First-principles data

With PBEsol, we obtain for the (1 1 0) surface of CGe2 (I4_1/amd, No. 141) (7.4-Å-thick slab) a surface energy σ of 1.43 J/m2.
With MGGAC, we obtain for O32PdSi15 (P1, No. 1) a largest local magnetic moment (spin contribution) of 0.935 μB.
With HSE06, we obtain for Li3Nb4O12Sr (Im-3, No. 204) a density of states within about 0.4 eV of the Fermi energy of 0.128 states/eV per atom.
With PBEsol, we obtain for AuMg4Pd2Rh (R-3m, No. 166) a density of states within about 0.4 eV of the Fermi energy of 0.367 states/eV per atom.
Calculations on P substituting for N (site 6 of 6) in Sc3GaAl2N6 (P3m1) (1 in 18) with HSE06 yield an energy of substitution of 1.44 eV.
Calculations on the (100) surface of NiAl2 (Immm) (4.7 Å film) with r²SCAN (remark: doubtful: it includes the strain energy of another functional's geometry) yield a surface energy σ of 1.72 J/m2.
With HSE06, we obtain for neutral interstitial barium (Ba_i) in Au2Ba4O8Sr (I4/mmm, No. 139) (30 atoms per supercell) a calculated largest eigenvalue gap in the neighborhood of the Fermi level of 1.236 eV, a calculated ε(lowest unoccupied) − ε(highest occupied) of 1.016 eV, a net spin magnetic moment per cell of 2 μB and a largest local magnetic moment (spin contribution) of 0.472 μB.
Calculations on the (11-20) surface of CScTeY (P6_3mc, No. 186) (7.3-Å-thick slab) with HSE06 yield a calculated energy band gap of 2.19 eV.
With r²SCAN, we obtain for the (0 1 0) surface of Al3Au2Hf2RhZr (Amm2, No. 38) (5.8-Å-thick slab) a work function φ of 3.58 eV.
With BEEF-vdW, we obtain for Cd substituting for Ta in Ba4Ta2O9 (P63/m) (1 in 4) a net spin magnetic moment per cell of 3 μB and a largest local magnetic moment (spin contribution) of 0.497 μB.
With r²SCAN, we obtain for the (10-10) surface of Ag7Pd2 (P-31m, No. 162) (17.0-Å-thick slab) a mean nearest-neighbour distance of 2.806 Å, a distance between the top and bottom atomic planes of the slab of 15.72 Å and a minimum atomic pair distance r_min of 2.717 Å.
With HSE06, we obtain for titanium substituting for zirconium (Ti_Zr) in AgHfZr (I4mm, No. 107) (1 out of 9) an energy of substitution of 0.33 eV.
With MS-PBEl, we obtain for Mg6OSn2 (P-3m1, No. 164) a calculated energy band gap of 0.00 eV.
With r²SCAN, we obtain for CuSb2Tb (P4/nmm, No. 129) a density of states within about 0.2 eV of the Fermi energy of 1.677 states/eV per atom, a spin polarization near EF of -82.00 % and a largest local magnetic moment (spin contribution) of 5.771 μB. In experiments on it, the ordered moment is 7.8 μB (for Tb, 1.4 K, neutron powder diffraction).
With LDA, we obtain for the (0 1 0) surface of In3Ir2TiZr2 (Amm2, No. 38) (6.4-Å-thick slab) a density of states within about 0.2 eV of the Fermi energy of 0.872 states/eV per atom.
Calculations on a neutral vacancy on the tellurium sublattice (V_Te) (site 1 of 2) in HgPb5Te6 (C2/m, No. 12) (relative to the pure elements, supercell of 36 atoms) with PBEsol (remark: doubtful: the cell's symmetry or starting geometry may have kept it from a lower structure) yield a defect formation enthalpy ΔHf of 0.83 eV.
Calculations on Ti substituting for In in CuInTe2 (I-42d) (1 in 10) with r²SCAN yield a calculated largest eigenvalue gap in the neighborhood of the Fermi level of 0.561 eV and a calculated ε(lowest unoccupied) − ε(highest occupied) of 0.561 eV. Measurements on undoped CuInTe2 (I-42d) find a band gap of 0.95 eV.
Calculations on Mo2NbTe8W (Pm, No. 6) with r2SCAN+D3(BJ) yield a density of states within about 0.4 eV of the Fermi energy of 0.327 states/eV per atom.
Calculations on the (11-20) surface of BaGaInPd (R3m, No. 160) (6.7-Å-thick slab) with HSE06 (remark: doubtful: it includes the strain energy of another functional's geometry) yield a surface energy σ of 0.63 J/m2.
Calculations on a neutral vacancy on the indium sublattice (V_In) in Au2In2Pd3 (R-3m, No. 166) (relative to the pure elements, supercell of 28 atoms) with LDA (remark: doubtful: it includes the strain energy of another functional's geometry) yield a defect formation enthalpy ΔHf of 2.81 eV.
With r²SCAN, we obtain for Ta substituting for Sn (3-fold site) in Sn3O4 (P21/c) (1 in 12) a net spin magnetic moment per cell of 1 μB.
Calculations on BaAgAlGaSn (C2) with SevenNet-l3i5 (machine-learned potential) yield a cell volume per atom of 25.8 A^3/atom.
With r2SCAN+D3(BJ)-ATM, we obtain for the (010) surface of MgCdSeTe (Cc) (17.6 Å film) a surface energy σ of 0.45 J/m2.
Calculations on NiAl3 (nickel trialuminide) (Pmmm, No. 47) with r²SCAN yield a density of states within about 0.4 eV of the Fermi energy of 0.393 states/eV per atom.